Computed values

Crystal, Space group, measured, Method, Result
Y₃ThAs₄, Cmmm, -, "Ziman's formula (on r²SCAN's electron-phonon coupling, with PBEsol's spin-orbit correction)", "relative increase in electron-phonon resistivity with temperature at 300 K in r²SCAN (spin-orbit correction included, if any) 0.365 % per K"
Y₂Pt₃Ge₅, Ibam, -, r²SCAN, net spin moment 0.00 μB per atom
Cu₂HfIn, Fm3̄m, -, r²SCAN, volume 15.9 Å³ per atom
AlGeP, P3m1, -, "HSE06, on the structure from r²SCAN, of the electrons alone, at long wavelengths", birefringence Δn calculated with HSE06 0.060; n (HSE06) 3.073
Y₁₁Ni₄Al₉, Cmmm, -, r²SCAN, ΔEf -0.50 eV/atom
Li2CdGeS4, Pmn21, "volume = 21.10 Å³/atom (296 K, diffraction)", r²SCAN, volume 21.3 Å³ per atom
CaNi5Si2, Immm, -, isotropic Eliashberg theory in r²SCAN, superconducting critical temperature Tc from the isotropic Eliashberg equations 0.0 K
Mg₂WO₅, Cmcm, -, r²SCAN, rigidity modulus 63 GPa; Young's modulus E 163 GPa
SbTeS, C2/m, -, r²SCAN+rVV10, ΔEf -0.17 eV/atom
In₂TeS₄, C2/m, -, r²SCAN, ΔEf -0.48 eV/atom
TbAgPd₆O₈, Pm3̄, -, r²SCAN, volume 12.1 Å³ per atom
Ag2HgSnSe4, I-4, -, HSE, theoretical VBM–CBM gap 0.43 eV
W4Mo3, I4/mmm, -, r²SCAN, "intraband plasma energy at the r2SCAN level 7.39 eV; 300 K resistivity of 8-nm-wide square nanowires calculated with the r²SCAN functional 17.8 μΩ-cm; phonon-limited resistivity at 77 K from the Ziman formula (r2SCAN) 0.75 μΩ-cm; r2SCAN Drude scattering time τ at 300 K 14.2 fs; phonon-limited temperature coefficient of resistivity α (r2SCAN, 300 K) 0.376 % per K; ρ_max/ρ_min over crystal directions in r2SCAN 1.01"
thortveitite (Sc2Si2O7), C2/m, -, r²SCAN, inverse absorption coefficient α⁻¹ at 30.4 nm from time-dependent density functional theory 8.0 nm; inverse absorption coefficient α⁻¹ at 58.4 nm from time-dependent density functional theory 7.5 nm; reflectance at a wavelength of 30.4 nm from time-dependent density functional theory 3.22 %; reflectance at a wavelength of 58.4 nm from time-dependent density functional theory 9.9 %; attenuation length at λ = 30.4 nm normalized to its value at λ = 58.4 nm 1.1
TlHgO, C2/m, -, HSE, volume 26.3 Å³ per atom
InAsSe, Pnma, -, HSE, theoretical minimum direct band gap 1.44 eV; theoretical band gap including spin-orbit coupling 1.43 eV; density ρ 5.00 g/cm3; E_hull (compound itself excluded from the hull) 49 meV per atom